According to r2SCAN meta-GGA, F6NaSb in Fm-3m, No. 225 has a CBM effective mass of 0.89 m₀.
According to DFT (PBEsol), TaTi2C2N in P-3m1 has an E_f of -1.2 eV/atom.
According to r2SCAN meta-GGA, GeSi3 in P3m1 (-2% biaxial strain in the (0001) plane) has a volume of 20 A^3/atom.
At the HSE06@PBE level, ordered Ga0.5Al0.5N in P3m1, No. 156 shows a calculated Eg of 4.2 eV.
At the PET-OMat-S (machine-learned potential) level, the La-Al compound LaAl3 in P6_3/mmc, No. 194 shows an E_f of 0.2 eV/atom. Experimentally, it has a formation enthalpy of -176 kJ/mol (powder, direct calorimetry).
According to r2SCAN meta-GGA, Li in Im-3m has a near-Fermi-level density of states (DOS, window half-width ≈ 0.2 eV) of 0.437 states/eV per atom, a ⟨vF⟩ of 9.320 10⁵ m/s, a directionally averaged bare plasma frequency of 6.956 eV and a product of resistivity and electron mean free path, averaged over directions of 9.684 10⁻¹⁶ Ω m². In experiments on it, the plasma energy is 6.4 eV (by fitting optical data).
At the DFT (PBEsol) level, potassium palladium carbide (K2PdC2) in P-3m1, No. 164 (uniaxially strained by +1.5% along [0001]) (remark: doubtful) shows an average lattice thermal conductivity at 300 K of 7.290 W m-1 K-1, a κL (⊥ c, 300 K) of 2.045 W m-1 K-1, a κph ∥ c at 300 K of 17.78 W m-1 K-1 and a mean phonon thermal conductivity κph at 300 K, excluding phonon-isotope scattering of 7.461 W m-1 K-1.
At the PET-OMat-S (machine-learned potential) level, ordered GaP0.5As0.5 in R-3m, No. 166 shows a B0 of 77 GPa.
According to DFT (PBEsol), hexagonal LiO in P6_3/mmc, No. 194 (under biaxial strain of -1.5% in the (11-20) plane) has an εzz (z normal to the (11-20) plane) of 0.667 %.
At the HSE06@PBE level, ordered Mg0.5Zn0.5O in R-3m, No. 166 (under biaxial strain of +1.5% in the (0001) plane) shows a calculated Eg of 4.3 eV. Experimentally, Mg0.5Zn0.5O (alloy, P63mc) has a band gap of 4.5 eV (film).
At the PBE+U level, GeN2Zn in R-3m, No. 166 (under biaxial strain of -1% in the (0001) plane) shows a calculated Eg of 0.9 eV. In experiments on GeN2Zn (Pna21), the band gap is 3.4 eV (vapor-liquid-solid grown, photoluminescence).
At the optB88-vdW level, B2 RuAl in Pm-3m (+2.4% biaxial strain in the (001) plane, other dimensions held) (remark: doubtful) shows a strain-induced change in total energy of 20.36 meV per atom.
At the DFT (PBEsol) level, 3C-SiC in F-43m (-3.6% biaxial strain in the (001) plane, other dimensions held) shows a mean NN distance of 1.841 Å, a smallest first-neighbour distance of carbon of 1.841 Å and a longest C–neighbour distance in the first coordination sphere of 1.841 Å.
At the PET-MAD-S 1.6 (machine-learned potential) level, cubic AlAs (under biaxial strain of -0.8% in the (111) plane) shows a strain-induced change in total energy of 1.375 meV per atom and a ⟨σ∥⟩ (tension positive) of -1.244 GPa.
According to DFT-LDA, β-O2Pb has a volume of 14 A^3/atom. Measurements on it find a volume of 13.88 Å³/atom (diffraction).
At the DFT (PBEsol) level, ordered ZnTe0.75S0.25 in P-43m, No. 215 shows a transverse acoustic velocity vT in polycrystalline form of 2.168 km/s and a Debye temperature ΘD from the average sound velocity of 244.7 K.
According to r2SCAN meta-GGA, CsO3Br in R3m has a unit-cell edge length a of 6.510 Å, a unit cell dimension c of 8.203 Å, a theoretical density of 4.315 g/cm^3, a mean NN distance of 1.982 Å and a mean separation ⟨d⟩ between cesium and its 9 closest neighbors of 3.274 Å. In experiments on it, a = 6.47, c = 8.18 Å (G0_7 type).
According to DFT (PBEsol), TiAgGa2 in P4/mmm has a product of resistivity and electron mean free path, averaged over directions of 13.80 10⁻¹⁶ Ω m², a basal-plane ρλ of 17.32 10⁻¹⁶ Ω m², a c-axis resistivity scaling figure of merit (ρ0λ) of 9.805 10⁻¹⁶ Ω m², a Poisson's ratio (Hill) of 0.298, a polycrystalline longitudinal sound velocity of 4.985 km/s and a transverse acoustic velocity vT in polycrystalline form of 2.672 km/s.
At the DFT (PBEsol) level, HfSiO4 in I41/amd (at 12 GPa) shows a B0 of 286 GPa.
At the GW (G0W0@PBE) level, zinc-blende GaAs in F-43m (at 1 GPa) shows a calculated minimum direct band gap of 1.338 eV. As measured, GaAs (zincblende, F-43m) at ambient pressure has a band gap of 1.43 eV.
According to r2SCAN meta-GGA, Ga2ScInN4 in P4mm has a theoretical density of 6.767 g/cm^3, a mean NN distance of 2.069 Å, a unit-cell edge length a of 3.167 Å, a unit cell dimension c of 8.688 Å and an average distance from the Ga site to its 6 nearest neighbors of 2.178 Å.
According to PET-OMAD-S (machine-learned potential), magnesium sulfide (MgS) in P6_3mc, No. 186 has a G_VRH of 16.62 GPa, a Young's modulus E in the Hill approximation of 45.35 GPa, a C11 of 79.54 GPa, a C12 of 48.16 GPa, a C13 of 40.59 GPa and a C33 of 82.94 GPa.
At the PET-OMAD-S (machine-learned potential) level, barium aluminum germanide (BaAlGe) in P-6m2, No. 187 shows a G_VRH of 34.12 GPa, a Young's modulus E in the Hill approximation of 81.61 GPa, a C11 of 102.7 GPa, a C12 of 30.13 GPa, a C13 of 20.30 GPa and a C33 of 66.81 GPa.
According to PET-OMAD-S (machine-learned potential), tungsten germanide (W2Ge3) in I4/mmm, No. 139 (remark: without LO-TO splitting) has a highest optical phonon frequency at Γ of 219 cm⁻¹.
At the r2SCAN meta-GGA level, hcp Mg (at a pressure of 6 GPa) shows a near-Fermi-level density of states (DOS, window half-width ≈ 0.2 eV) of 0.336 states/eV per atom, a ⟨vF⟩ of 9.848 10⁵ m/s, a directionally averaged bare plasma frequency of 7.279 eV, a Drude ħω_p (ab-plane component) of 7.109 eV, an intraband plasma energy for polarisation parallel to the c axis of 7.609 eV and a product of resistivity and electron mean free path, averaged over directions of 10.39 10⁻¹⁶ Ω m².
At the r2SCAN meta-GGA level, WCu2Pt in P4/mmm (on the lattice of WMo2Pt) shows a near-Fermi-level density of states (DOS, window half-width ≈ 0.2 eV) of 1.271 states/eV per atom, a ⟨vF⟩ of 2.674 10⁵ m/s, a directionally averaged bare plasma frequency of 4.997 eV, a Drude ħω_p (ab-plane component) of 5.617 eV, an intraband plasma energy for polarisation parallel to the c axis of 3.436 eV and a product of resistivity and electron mean free path, averaged over directions of 7.410 10⁻¹⁶ Ω m².
According to r2SCAN meta-GGA, B2 RuZr in Pm-3m, No. 221 (at a pressure of 2 GPa) has a volume of 17 A^3/atom. In the lab, RuZr (Pm-3m) at ambient pressure shows a volume of 17.16 Å³/atom (diffraction).
At the GLLB-SC level, w-BN shows a hole effective mass (harmonic mean over directions) of 1.010 m₀.
According to DFT (PBEsol), CdZnO2 in P-4m2 (remark: without LO-TO splitting) has a highest optical phonon frequency at Γ of 495 cm⁻¹.
According to PET-OMAD-S (machine-learned potential), strontium zinc arsenide (SrZn2As2) in P-3m1, No. 164 has a volume of 22 A^3/atom.
At the DFT (PBEsol) level, 2H-CuO2Y (remark: doubtful) shows an average linear CTE at 300 K of 1.173 ppm/°C, a CTE perpendicular to c at 300 K of 2.128 ppm/°C, a c-axis coefficient of thermal expansion (CTE) at 300 K of -0.737 ppm/°C and a Grüneisen parameter at 300 K of 0.194.
According to r2SCAN meta-GGA, L10 PtZn (at a pressure of 2.5 GPa) has a near-Fermi-level density of states (DOS, window half-width ≈ 0.2 eV) of 0.203 states/eV per atom and a ⟨vF⟩ of 11.94 10⁵ m/s.